Calculated properties

crystal	space group	theory	cell volume per atom [A^3/atom]	measured
Mn3FeGaSe6	P63	DFT (r2SCAN)	25.4	-
CsSbF6	R-3	DFT (r2SCAN)	18.1	volume 18.62 Å³/atom (diffraction)
rhombohedral Y2MnRh3	R-3m, rhombohedral	DFT (PBE)	17.8	-
MgFeVO4	Imma	r²SCAN+U	10.5	-
tetragonal Nb2FeB2	P4/mbm, tetragonal	DFT (r2SCAN)	11.4	-
trigonal Ca4CoO5	P3m1, trigonal	DFT (r2SCAN)	13.4	-
hexagonal Er5Ga3	P6_3/mcm, hexagonal	DFT (r2SCAN)	25.1	volume 24.96 Å³/atom (diffraction)
orthorhombic Hf3SbN	Cmcm, orthorhombic	DFT (r2SCAN)	17.4	-
Cs3PO3S	P21/m	DFT (r2SCAN)	26.4	-
monoclinic LiCu3S2	P2_1, monoclinic	DFT (r2SCAN)	17.6	-
cubic NaBF4	F-43m, cubic	DFT (PBE)	15.2	NaBF4 (Cmcm): volume 12.11 Å³/atom (diffraction)
Ruddlesden-Popper K3Mn2F7	-	r²SCAN+U	15.7	-
La5Cr3Tc3O18	P3	DFT (r2SCAN)	12.4	-
monoclinic AgBiSnSe3	C2/m, monoclinic	r²SCAN+rVV10	25.3	-
Ba3Al2Ge3	P-62m	DFT (r2SCAN)	31.2	-
tetragonal CeAlSi	I4_1md, tetragonal	DFT (r2SCAN)	22.0	-
BaPtTe	F-43m	DFT (PBE)	30.6	-
hexagonal UPd2Al3	P6/mmm, hexagonal	DFT (PBE)	17.7	-
orthorhombic Cr3B4	Immm, orthorhombic	DFT (r2SCAN)	8.0	volume 8.20 Å³/atom (diffraction)
monoclinic Mn3Pd2F10	P2_1/c, monoclinic	r²SCAN+U	13.5	-
rhombohedral CaCu4As2	R-3m, rhombohedral	DFT (r2SCAN)	15.8	-
rhombohedral Mg2CdWO6	R3, rhombohedral	DFT (r2SCAN)	11.3	-
monoclinic Y(OH)S	P2_1/m, monoclinic	r²SCAN+rVV10	15.3	-
sarcopside-type Ni3(PO4)2	P21/c	r²SCAN+rVV10	10.4	volume 10.65 Å³/atom (diffraction)
triclinic Ag6Al2Si2O9	P-1, triclinic	DFT (r2SCAN)	14.2	-
Hg3IBr5	P31m	r²SCAN+rVV10	30.5	-
monoclinic Y3Mn4ZnGa	C2/m, monoclinic	r²SCAN+rVV10	19.5	-
orthorhombic TiNb2Ru3As3	Amm2, orthorhombic	DFT (PBEsol)	14.9	-
monoclinic Ba2Cd(BO3)2	C2/m, monoclinic	DFT (r2SCAN)	13.6	-
chalcopyrite AgInSe2	I-42d	HSE06+D3	26.9	volume 27.00 Å³/atom (diffraction)
cubic double perovskite Ba2BiTaO6	-	hybrid DFT (HSE06)	15.9	-
tetragonal CsMg2Mn2As3	P4mm, tetragonal	DFT (r2SCAN)	25.5	-